First-principles data

At the rVV10 level, CoPbH3 [#63] (+2.4% biaxial strain in the (010) plane) shows a calculated band gap of 0.00 eV.
At the PET-OMat-S (machine-learned potential) level, HfW3Si3Ge [#6] shows a shear modulus (Hill average) of 90.61 GPa and a Young's modulus (Hill average) of 235.6 GPa.
As measured, unstrained Pd (Fm-3m) has a volume of 14.71 Å³/atom (diffraction). According to DFT-r2SCAN, Pd [#225] (-1% biaxial strain in the (001) plane) has a volume of 14.9 Å³ per atom.
According to DFT-PBEsol, orthorhombic tridymite (SiO2) [#20] (+4.5% uniaxial strain along [010]) has an energy relative to the unstrained cell of 6.249 meV/atom and a uniaxial stress, positive in tension of 3.160 GPa.
At the DFT-PBE level, MnN [#119] (+1.5% biaxial strain in the (001) plane) shows a strain normal to the (001) plane of -1.980 %.
At the PET-MAD-S 1.6 (machine-learned potential) level, CdHgSeTe [#160] (+1% biaxial strain in the (0001) plane) shows an energy relative to the unstrained cell of 1.306 meV/atom and a mean in-plane stress, positive in tension of 0.671 GPa.
As measured, MoP (P-6m2) has a volume of 14.35 Å³/atom (diffraction). At the DFT-PBEsol level, MoP [#216] shows a volume of 19.3 Å³ per atom.
At the DFT-HSE06 level, HfZrSiO6 [#156] shows a calculated band gap of 3.87 eV.